Calculated properties

| Formula | Symmetry | System | Theory | Remark | Result | experimental value |
|---|---|---|---|---|---|---|
| chalcopyrite MgSiAs2 | #122 | Mo replacing Mg, 1 of 10 replaced | HSE06 | - | computed largest eigenvalue gap in the neighborhood of the Fermi level 1.136 eV; computed electronic gap between occupied and empty levels 1.136 eV | undoped MgSiAs2 (I-42d): band gap = 1.83 eV |
| LiInI4O12 | - | Ge replacing I (site 2 of 2) in a sheet, 1 of 8 replaced | HSE06 | doubtful | CBM depth below vacuum 5.82 eV | - |